Calculated properties

[PBEsol] Cr₂B (I4/mcm), Ga incorporated on the B sublattice (GaB), 1 in 8: density of states within about 0.4 eV of the Fermi energy = 0.875 states/eV per atom
[r2SCAN+SOC] Hf₃Si (Pm-3m), (111) surface, 7.3 Å film: vacuum work function = 4.08 eV
[r2SCAN] Co₂NiAg (P4mm), (110) surface, 7.3 Å film: net magnetic moment μ = 1.08 Bohr magnetons per atom
[revTPSS] InSbSSe₂ (P3m1), isolated sheet, 3 layers: theoretical electronic band gap = 0.00 eV
[PET-MAD-S 1.6 (machine-learned potential)] Cs₂PbCl₂At₂ (I4/mmm): arithmetic mean of the Voigt and Reuss shear moduli = 8.81 GPa, modulus of elasticity (Hill average) = 21.78 GPa, C11 = 31.62 GPa, C12 = 8.19 GPa, C13 = 3.85 GPa, C33 = 29.00 GPa
[PET-MAD-S 1.6 (machine-learned potential)] Ti₃Ga₂N (P4₁32), (001) surface, 5.1 Å film: γ_surf = 2.13 J/m^2
[optB86b-vdW] Ba2SeTe (P4/mmm), (110) surface, 10.1 Å film (remark: doubtful: it includes the strain energy of another functional's geometry): γ_surf = 0.40 J/m^2
[r2SCAN] Cu₂MoO₅ (C2/m), neutral O vacancy (VO) (4-fold site), 32-atom cell: average outward movement of the atoms coordinating the defect site = 0.105 Å, maximum host-atom displacement = 0.345 Å
[PBEsol] YRh₂Sn (I4/mmm), (100) surface, 8.9 Å film: density of states within about 0.2 eV of the Fermi energy = 0.394 states/eV per atom
[AM05] ZrRhGa (Amm2): density of states within about 0.4 eV of the Fermi energy = 0.744 states/eV per atom
[PBEsol] Sr₂In₃Bi₂ (C2/m), (110) surface, 9.5 Å film: γ_surf = 0.44 J/m^2
[HSE06] Ag6InSb (P4/mmm), Li substituting for Ag (next to 8 Ag, 2 In and 2 Sb), 1 in 24: density of states within about 0.4 eV of the Fermi energy = 0.232 states/eV per atom
[r2SCAN+D3(BJ)-ATM] V4C3 (R-3m), (10-11) surface, 12.5 Å film: γ_surf = 3.91 J/m^2
[r2SCAN] Mg₃ZrPt₂ (Pmc2₁), neutral Mg on the Pt site (MgPt) (next to 5 Mg and 4 Zr), 24-atom cell: average outward movement of the atoms coordinating the defect site = 0.143 Å, maximum host-atom displacement = 0.273 Å
[HSE06] NbSeI (F-43m), (001) surface, 10.7 Å film: ionisation energy = 5.30 eV
[HSE06] La₂Co₃Ir (R-3m): atomic volume = 16.3 Å³ per atom
[HSE06] β-SrCN2 (R-3m), (10-10) surface, 5.7 Å film: theoretical electronic band gap = 1.67 eV
[EAM (force field)] W₆Mo (C2/m): atomic volume = 15.9 Å³ per atom
[HSE06] Tl₂RuCl₂Br₄ (C2/m), (110) surface, 5.7 Å film: net magnetic moment μ = 0.22 Bohr magnetons per atom
[PET-MAD-S 1.6 (machine-learned potential)] RhIn₂ (Fm-3m): lowest optical-branch frequency at the BZ center (negative for an imaginary mode) = 143.7 cm-1
[HSE06] KNa₂Sb (Fm-3m), (110) surface, 13.6 Å film: theoretical electronic band gap = 0.93 eV; vs measured: KNa2Sb (cubic, AlCu2Mn type, Fm-3m): band gap = 1.0 eV (p-type)
[PBEsol] NaSe (P6₃/mmc): formation energy = -0.80 eV atom⁻¹; vs measured: formation enthalpy = -193.9 kJ/mol (reaction calorimetry in liquid ammonia)
[HSE06] GeSiC3 (Cm), neutral Ge-on-Si antisite, 50-atom cell: density of states within about 0.4 eV of the Fermi energy = 0.059 states/eV per atom
[PBEsol] Cd₂SnSe₂S₂ (P1): theoretical electronic band gap = 0.89 eV
[HSE12s] TaAu4 (I4/mmm), (110) surface, 6.2 Å film: theoretical electronic band gap = 0.00 eV
[PBEsol] B2 NiMn (Pm-3m), As incorporated on the Mn sublattice (AsMn), 1 in 16: density of states within about 0.4 eV of the Fermi energy = 0.847 states/eV per atom, spin polarization P close to the Fermi level = -39.14 %, total magnetization of the cell = 63.75 μB, largest atomic spin magnetic moment = 3.447 μB
[PBEsol] NdY₃S₆ (P2₁/m), (001) surface, 10.6 Å film: nearest-neighbor distance averaged over all atoms = 2.646 Å, slab thickness between the outermost nuclei = 9.709 Å, minimum nearest-neighbour distance = 2.518 Å
[HISS] CaTl₂Br₄ (C2/m), (100) surface, 6.1 Å film: ionisation energy = 7.18 eV
[PBEsol] IrO₂ (P4₂/mnm), P incorporated on the Ir sublattice (PIr), 1 in 8: substitution energy E_sub = -1.88 eV
[r2SCAN+SOC] Sc2AsSe (P4/mmm), neutral Se-on-Sc antisite (next to 4 As and 2 Se), 32-atom cell: density of states within about 0.4 eV of the Fermi energy = 0.422 states/eV per atom
[HSE06] Sc₅PtPd₂ (Fmmm): density of states within about 0.4 eV of the Fermi energy = 0.782 states/eV per atom
[r2SCAN] W₂O₃I₄ (C2/m): theoretical electronic band gap = 0.00 eV